{"compound": "BaO6PbSnTi", "space_group": "#216", "system": "+2.4% [001] uniaxial strain", "method": "PET-OMAD-S (machine-learned potential)", "cell volume per atom [A^3/atom]": 13}
{"compound": "Cd2SSe", "space_group": "#156", "system": "ordered P3m1 structure with 50% unlike-atom pairs", "method": "PET-MAD-S 1.6 (machine-learned potential)", "cell volume per atom [A^3/atom]": 27}
{"compound": "CdS2Zn", "space_group": "#115", "system": "at 3 GPa", "method": "PBE+D3", "cell volume per atom [A^3/atom]": 22}
{"compound": "β-cristobalite silicon dioxide", "space_group": "#122", "system": "(001) biaxial strain, ε = +0.5%", "method": "non-SCC DFTB (tight binding)", "cell volume per atom [A^3/atom]": 14, "lab value": "unstrained SiO2 (P3221): volume 12.56 Å³/atom (diffraction)"}